In₂S₃ (Cc, No. 9), -3% [010] uniaxial strain
functional: CAM-B3LYP
calculated smallest direct gap: 5.394 eV
measured: unstrained In2S3 (β, I41/amd): smallest direct gap 2.03 eV (300 K, optical)

CsNaCd2P2 (P4mm), on the lattice of CsNaMg2P2
functional: DFT-HSE06
calculated smallest direct gap: 0.982 eV

K₂Ti₄O₉ (C2/m, No. 12)
functional: DFT (LDA)
calculated smallest direct gap: 3.197 eV
measured: band gap 3.54 eV (optical absorption edge)

Y₃AlTe₆ (R-3, No. 148)
functional: DFT-HSE06
calculated smallest direct gap: 1.710 eV

TiPtS₂Se₂ (P-3m1, No. 164)
functional: B3LYP
calculated smallest direct gap: 0.777 eV

PbSrSTe (R3m, No. 160)
functional: DD-r2SCANH+SOC
calculated smallest direct gap: 1.938 eV

AsS₂ (C2/m, No. 12)
functional: PBEsol+D3
calculated smallest direct gap: 1.384 eV

HgPbSSe (P2/m, No. 10)
functional: HSE03
calculated smallest direct gap: 1.984 eV

SrZrSbAsO₈ (Cm, No. 8)
functional: WC
calculated smallest direct gap: 3.016 eV

orthorhombic SnSe (Pnma, No. 62), -1.5% [001] uniaxial strain
functional: TASK
calculated smallest direct gap: 1.770 eV
measured: unstrained SnSe (Pnma): smallest direct gap 1.3 eV (bulk)

SrHOCl (P3m1, No. 156)
functional: DFT-HSE06
calculated smallest direct gap: 6.324 eV
energy relative to the C2/m structure: 22.46 meV/atom

SiCl2F3Br (Cmce), at 0.5 GPa
functional: HSE12s+SOC
calculated smallest direct gap: 3.873 eV
hole mass (harmonic mean over directions): 2.734 m_e